{"compound": "Ca7ZnO8", "space_group": "P4/mmm", "method": "HSEsol", "calculated bandgap [eV]": 4.37}
{"compound": "Zn3N2", "space_group": "Pnma", "method": "HSE06 hybrid DFT", "calculated bandgap [eV]": 0.00, "expt.": "Zn3N2 (Ia-3): optical gap 1.52 eV (film, direct transition assumed, optical absorption)"}
{"compound": "Cu3Cd2Zn2Al3Te8Se2", "space_group": "C2", "method": "DD-r2SCANH with spin-orbit coupling", "calculated bandgap [eV]": 1.67}
{"compound": "Cu2ZnSnS4", "space_group": "Pmn21", "method": "HSE06 hybrid DFT", "calculated bandgap [eV]": 1.34}
{"compound": "LaCuGe", "space_group": "P63/mmc", "method": "r2SCAN meta-GGA", "calculated bandgap [eV]": 0.00}
{"compound": "Sr3PbGa8S16", "space_group": "Fddd", "method": "HSE06 hybrid DFT", "calculated bandgap [eV]": 4.05}
{"compound": "rhombohedral KNbO3", "method": "HSE06 hybrid DFT", "calculated bandgap [eV]": 3.57}
{"compound": "Mg5Mo6O15", "space_group": "I-4m2", "method": "HSE06 hybrid DFT", "calculated bandgap [eV]": 0.56}
{"compound": "TlScSe2", "space_group": "R-3m", "method": "DD-RSH-CAM with spin-orbit coupling", "calculated bandgap [eV]": 0.97}
{"compound": "MnInO(BO3)", "space_group": "Pnma", "method": "r2SCAN+U", "calculated bandgap [eV]": 1.84}
{"compound": "Cd3ZnTe4", "space_group": "P3m1", "method": "HSE06 with spin-orbit coupling", "calculated bandgap [eV]": 1.30}
{"compound": "InSbO2F4", "space_group": "P21/c", "method": "HSE06 hybrid DFT", "calculated bandgap [eV]": 3.57}
{"compound": "RuSi", "space_group": "Pnma", "method": "HSE06 hybrid DFT", "calculated bandgap [eV]": 0.00, "expt.": "RuSi (P213): band gap 0.31 eV (activated resistivity)"}
{"compound": "Sr4Ca9Cd4O17", "space_group": "P4/mmm", "method": "HSE06 hybrid DFT", "calculated bandgap [eV]": 2.51}
{"compound": "Ta3S4", "space_group": "P-3m1", "method": "r2SCAN+rVV10", "calculated bandgap [eV]": 0.00}
{"compound": "W4SiTe8", "space_group": "F-43m", "method": "r2SCAN+rVV10", "calculated bandgap [eV]": 0.00}
{"compound": "Zn3TeO6", "space_group": "R-3", "method": "r2SCAN+rVV10", "calculated bandgap [eV]": 2.15}
{"compound": "Mg2Cd3TeS4", "space_group": "I-4m2", "method": "an optimally tuned hybrid with spin-orbit coupling", "calculated bandgap [eV]": 2.32}
{"compound": "Li2CuSnBS5", "space_group": "C2221", "method": "r2SCANh", "calculated bandgap [eV]": 2.42}
{"compound": "Cs2Rb6K6Si4Te3F24", "space_group": "R-3m", "method": "HSE06 hybrid DFT", "calculated bandgap [eV]": 2.98}
{"compound": "Mg2AsCl", "space_group": "I-42d", "method": "HSE06+D3", "calculated bandgap [eV]": 2.21}
{"compound": "Pd22Se3", "space_group": "C222", "method": "r2SCAN meta-GGA", "calculated bandgap [eV]": 0.00}
{"compound": "Mg4Zn2As2Te3", "space_group": "R-3m", "method": "HSE06 hybrid DFT", "calculated bandgap [eV]": 1.14}
{"compound": "Sc6CoTe2", "space_group": "P-62m", "method": "r2SCAN+rVV10", "calculated bandgap [eV]": 0.00}
{"compound": "La3O4", "space_group": "P-3m1", "method": "r2SCAN meta-GGA", "calculated bandgap [eV]": 0.50}
{"compound": "KS9", "space_group": "C2", "method": "HSE06 hybrid DFT", "calculated bandgap [eV]": 2.11}
{"compound": "BaSb2Te4", "space_group": "R-3m", "method": "HSE06 hybrid DFT", "calculated bandgap [eV]": 0.74}
{"compound": "MgHfB4", "space_group": "Immm", "method": "r2SCAN meta-GGA", "calculated bandgap [eV]": 0.00}
{"compound": "LiMg4Zn2AlO8", "space_group": "I4/mmm", "method": "HSE06 hybrid DFT", "calculated bandgap [eV]": 4.51}
{"compound": "CoF2", "space_group": "Fm-3m", "method": "r2SCAN+U", "calculated bandgap [eV]": 4.70}
{"compound": "Sr4Sb2Te", "space_group": "I-42d", "method": "r2SCAN+rVV10", "calculated bandgap [eV]": 1.72}
{"compound": "V2O5", "space_group": "P4/n", "method": "HSE06 hybrid DFT", "calculated bandgap [eV]": 2.70, "expt.": "V2O5 (Pmmn): band gap 2.3 eV"}